Simulation summary

compound & symmetry & system & functional & remark & average volume per atom [A^3/atom] & expt. \\
\hline
rhombohedral HgZnSSe & R3m & uniaxial [0001] strain of -1.2% & DFT (PBE) & - & 25 & - \\
monoclinic Hf$_{2}$Zr$_{4}$C$_{3}$N$_{3}$ & Cm & - & r2SCAN meta-GGA & - & 12 & - \\
orthorhombic SnGeSi & Imm2 & uniaxial [100] strain of +1% & LAK & - & 27 & - \\
monoclinic SrV$_{2}$F$_{10}$ & C2 & - & PBE+U & - & 18 & - \\
δ-MoN & P6$_{3}$mc & uniaxial [0001] strain of +3% & MACE-MPA-0 (machine-learned potential) & doubtful & 10 & unstrained MoN (P63mc): volume 10.01 Å³/atom (diffraction) \\
VWS2Se2 & P3m1 & - & r2SCAN+rVV10 & - & 19 & - \\
tetragonal GeBi$_{2}$Te$_{4}$ & I$\bar{4}$m2 & - & DFT (PBE) & - & 34 & GeBi2Te4 (R-3m): volume 29.61 Å³/atom (diffraction) \\
B2NP & Pmm2 & - & PBE+D3(BJ) & - & 12 & - \\
WC-type TaC & P$\bar{6}$m2 & - & SCAN & - & 11 & TaC (Fm-3m): volume 11.04 Å³/atom (diffraction) \\
monoclinic CSi$_{11}$ & Cm & - & DFT (PBEsol) & - & 18 & - \\
orthorhombic BaCaAl$_{8}$ & Cmmm & - & DFT (PBE) & - & 23 & - \\
rhombohedral Ga$_{2}$NP & R3m & - & PET-OMat-S (machine-learned potential) & - & 16 & - \\
trigonal GaTaC$_{2}$ & P3m1 & - & PET-OMAD-S (machine-learned potential) & - & 13 & - \\
orthorhombic ZrMo$_{3}$Fe$_{3}$Si$_{6}$ & Cmm2 & at 15 gigapascals & DFT (PBE) & not the ground state & 13 & - \\
CuPt-ordered Ga$_{2}$PAs & R3m & - & r2SCAN meta-GGA & - & 21 & - \\
monoclinic WGeSi & Cm & uniaxial [010] strain of +3% & r2SCAN meta-GGA & - & 15 & - \\
tetragonal ZrGeO$_{4}$ & P$\bar{4}$m2 & - & DFT (PBEsol) & - & 11 & ZrGeO4 (I41/a): volume 10.41 Å³/atom (diffraction) \\
trigonal CdHgZnTe$_{3}$ & P3m1 & -3.6% (0001) biaxial strain & DFT (PBEsol) & - & 31 & - \\
rhombohedral Li$_{8}$VO$_{6}$ & R$\bar{3}$ & +2% (0001) biaxial strain & SevenNet-0 (machine-learned potential) & - & 9 & - \\
monoclinic VPd$_{3}$Ni$_{2}$SiGe$_{2}$ & Pm & +2.4% (001) biaxial strain & SevenNet-0 (machine-learned potential) & - & 14 & - \\
orthorhombic Cd$_{2}$Zn$_{3}$Se$_{4}$Te & Imm2 & +1.5% (001) biaxial strain & revPBE & - & 29 & - \\
tetragonal Lu$_{2}$MnGa$_{8}$ & P4/mmm & - & DFT (PBE) & - & 18 & - \\
tetragonal BaCaSn$_{2}$O$_{6}$ & P4/mmm & - & r2SCAN meta-GGA & - & 14 & - \\
orthorhombic Sr$_{2}$CuFe$_{2}$O$_{5}$ & Immm & - & PBE+U & - & 13 & - \\
MoAlB MAB phase & Cmcm & at 10 gigapascals & DFT (PBEsol) & - & 11 & MoAlB (Cmcm) at ambient pressure: volume 11.61 Å³/atom (diffraction) \\
wurtzite GaN & P6$_{3}$mc & at 5 gigapascals & SevenNet-0 (machine-learned potential) & - & 11 & GaN (P63mc) at ambient pressure: volume 11.52 Å³/atom (diffraction) \\
Sn3Ge5 & Pm & at 1 GPa & DFT (PBEsol) & - & 27 & - \\
rhombohedral Hg$_{2}$NCl & R3m & at 2 gigapascals & PET-MAD-S 1.6 (machine-learned potential) & - & 22 & - \\
monoclinic InGa$_{6}$AlN$_{8}$ & Cm & uniaxial [100] strain of -1.5% & DFT (PBEsol) & - & 12 & - \\
monoclinic Ga$_{4}$Ge$_{3}$ & C2/m & - & DFT (PBE) & - & 20 & - \\
rhombohedral KNbO3 & R3m & - & DFT (PBEsol) & - & 13 & KNbO3 (P4mm): volume 12.98 Å³/atom (diffraction) \\
trigonal NbTaSeTe$_{3}$ & P3m1 & - & rev-vdW-DF2 & - & 26 & - \\